Calculated properties

When AgGaSn2Bi4 (space group No. 156) is calculated with r²SCAN+rVV10, the crystallographic density Dx is 8.43 g/cm³, the energy above the lowest-energy combination of other phases is 39 meV per atom, the cohesive energy per atom is 2.88 eV/atom and the D(EF) is 0.12 per eV per atom.

In the lab, V2O5 (Pmmn) shows a volume of 12.65 Å³/atom (diffraction). We ran r²SCAN+rVV10 on V2O5 (space group No. 8) and found that its mean atomic volume is 12.6 Å³/atom.